First-principles data

hybrid DFT (HSE06) predicts that SrSn2Te3 in P-3m1 has a theoretical band-gap energy of 1.1 eV. TM predicts that AlPd₂Y in #123 has a theoretical band-gap energy of 0.0 eV. r²SCAN+D3(BJ) gives RbK2LaBr6 in R3 (-0.5% biaxial strain in the (0001) plane) a theoretical band-gap energy of 4.6 eV. GAM predicts that ClF₂K in #166 has a theoretical band-gap energy of 3.3 eV. DFT (LDA) predicts that Al₂MgSe₄ in #166 has a theoretical band-gap energy of 1.0 eV. DFT-PBEsol gives Ag₂CdSeSiTe₃ in #8 (-3.6% biaxial strain in the (100) plane) a theoretical band-gap energy of 0.3 eV. DFT (LDA) predicts that BFe in #187 (+0.75% biaxial strain in the (11-20) plane) has a theoretical band-gap energy of 0.0 eV. As measured, unstrained BFe (Pnma) has a band gap of 0 eV (a metal, no gap). SOGGA predicts that Rh in #166 has a theoretical band-gap energy of 0.0 eV. Experimentally, Rh (Fm-3m) has a band gap of 0 eV (a metal, no gap). TM predicts that In2Ga5Sb7 in R3m has a theoretical band-gap energy of 0.0 eV. HSEsol predicts that Pt₃Rh in #187 (on the lattice of Pt3Au) has a theoretical band-gap energy of 0.0 eV. hybrid DFT (HSE06) gives Ga2Al4AsSb5 in P3m1 a theoretical band-gap energy of 0.9 eV. DFT (LDA) predicts that As₂Co in #14 (+1% uniaxial strain along [010], other dimensions held) (remark: doubtful: the k-points may have missed a band edge, or a crossing of bands) has a theoretical band-gap energy of 0.2 eV. When unstrained As2Co (P21/c) is measured, the band gap is 0.35 eV (thermal gap, approximate). DSH+SOC predicts that YWN3 in R3c (at 5 GPa) has a theoretical band-gap energy of 2.3 eV. DFT (r2SCAN) gives AlGeY in #189 a theoretical band-gap energy of 0.0 eV. DFT-PBEsol gives C15 Cr₂Ti (+1.5% biaxial strain in the (001) plane) a theoretical band-gap energy of 0.0 eV. DFT (r2SCAN) gives Al₃NPSb in #156 (on the lattice of Ga3NPSb) a theoretical band-gap energy of 0.0 eV.